## Cs3NiO3 (P-1)
r2SCAN+U results
mean atomic volume: 24.2 Å3/atom

## K3V5O14 (P-1)
r²SCAN results
mean atomic volume: 15.7 Å3/atom
observed: K3V5O14 (P31m): volume 14.72 Å³/atom (100 K, diffraction)